Simulation summary

Measurements on Sc (P63/mmc) find a volume of 24.81 Å³/atom (diffraction). Within LDA, hcp Sc (space group P6₃/mmc, #194) is found to have a volume of 22.5 Å³ per atom.
Within PBEsol, trigonal AlWCAs (space group P3m1, #156) is found to have a bulk modulus of 147 GPa.
4H-Ag (space group P63/mmc) (-4.5% biaxial strain in the (0001) plane) was studied in LDA (remark: doubtful), where its energy relative to the unstrained cell equals 67.15 meV/atom.
Within PBEsol, Ruddlesden-Popper Sr₂TiO₄ (space group I4/mmm, #139) (under uniaxial strain of -1.5% in the [001] direction) is found to have a mean transverse strain of 0.399 %.
Within PBE0@PBE, cubic Na₂Te (space group Fm3̄m, #225) is found to have a calculated smallest direct gap of 3.532 eV.
Within PET-OMAD-S (machine-learned potential), tetragonal GaBSb₂ (space group P4̄m2, #115) is found to have a bulk modulus of 69 GPa.
cubic MgO (space group Fm3̄m, #225) (biaxially strained by -0.5% in the (001) plane) was studied in MACE-MPA-0 (machine-learned potential), where its energy relative to the unstrained cell equals 0.452 meV/atom and its mean in-plane stress, positive in tension equals -1.521 GPa.
Measurements on unstrained BaS (Fm-3m) find a volume of 32.58 Å³/atom (diffraction). Within PBEsol, rock-salt BaS (space group Fm-3m) (-2% biaxial strain in the (001) plane) is found to have a volume of 30.8 Å³ per atom.